DFT results

GGA-PBE gives hexagonal ordered CaS0.5Se0.5 (space group P-6m2) a formation enthalpy of -1.96 eV/atom. r2SCAN+rVV10 gives ScInSi2O7 (space group C2/c) (remark: doubtful: it includes the strain energy of another functional's geometry) a formation enthalpy of -3.05 eV/atom. GGA-PBEsol predicts that tetragonal SiZr2TiO8 (space group I-4) has a formation enthalpy of -3.29 eV/atom. GGA-PBEsol gives cubic TaGe (space group Fm-3m) a formation enthalpy of 0.07 eV/atom. PBE+U predicts that rhombohedral BaB2CrO6 (space group R-3) has a formation enthalpy of -2.75 eV/atom. SCAN gives Ba2FeNbO6 (space group P4/mmm) (started as P4/mmm) (remark: not the ground state; doubtful: it includes the strain energy of another functional's geometry) a formation enthalpy of -2.90 eV/atom. AM05 predicts that cubic CaAu2Cd (space group Fm-3m) has a formation enthalpy of -0.51 eV/atom. SevenNet-l3i5 (machine-learned potential) gives trigonal Hf2RuN3 (space group P-3m1) a formation enthalpy of -0.96 eV/atom. SevenNet-0+D3(BJ) (machine-learned potential) gives monoclinic Hg2ZnSe3 (space group C2) a formation enthalpy of -0.29 eV/atom. optB88-vdW gives a sheet of GeBiSbTe4 a formation enthalpy of -0.10 eV/atom. PBE+D3(BJ) predicts that monoclinic Sb2SeTe2 (space group Cm) has a formation enthalpy of -0.12 eV/atom. LDA gives tetragonal Sn3Zn2O5 (space group I4/mmm) a formation enthalpy of -1.16 eV/atom. r2SCAN+D3(BJ) gives rhombohedral ordered Zn0.5Cd0.5Ga0.5Al1.5O4 (space group R3m) a formation enthalpy of -2.59 eV/atom. LDA predicts that MgSiO3 (space group R3c) (remark: doubtful: it includes the strain energy of another functional's geometry) has a formation enthalpy of -3.00 eV/atom. Experimentally, MgSiO3 (phase not stated) has a formation enthalpy of -370.2 kcal/mol (298 K). GGA-PBE predicts that Cd3SeTe2 (space group P3m1) has a formation enthalpy of -0.50 eV/atom. GGA-PBEsol gives hexagonal ScAl2P3 (space group P-6m2) a formation enthalpy of -0.71 eV/atom. GGA-PBE gives tetragonal HfNbO4 (space group P-4m2) a formation enthalpy of -2.93 eV/atom. revPBE gives chalcopyrite LiInS2 (space group I-42d) a formation enthalpy of -0.92 eV/atom. PBE+U predicts that orthorhombic AgMnV2O6 (space group Cmcm) has a formation enthalpy of -1.89 eV/atom. revTPSS predicts that rhombohedral CuSbS2 (space group R3m) (remark: doubtful: it includes the strain energy of another functional's geometry) has a formation enthalpy of 0.05 eV/atom. As measured, CuSbS2 (Pnma) has a formation enthalpy of -126.9 kJ/mol (powder, 298 K, EMF with a Cu+ solid electrolyte). GGA-PBEsol gives tetragonal HoAgTe2 (space group I4_1/amd) a formation enthalpy of -0.82 eV/atom. PET-MAD-S 1.6 (machine-learned potential) predicts that hexagonal ordered LiMg0.5Cd0.5 (space group P6_3/mmc) has a formation enthalpy of -0.10 eV/atom. PBE+D3 gives PbSi4C5 (space group R3m) a formation enthalpy of 0.26 eV/atom. SevenNet-l3i5 (machine-learned potential) predicts that monoclinic GeSO3 (space group P2_1/m) (remark: doubtful: it relaxed to a cell whose proportions differ from the given one's by over 8%) has a formation enthalpy of -1.10 eV/atom.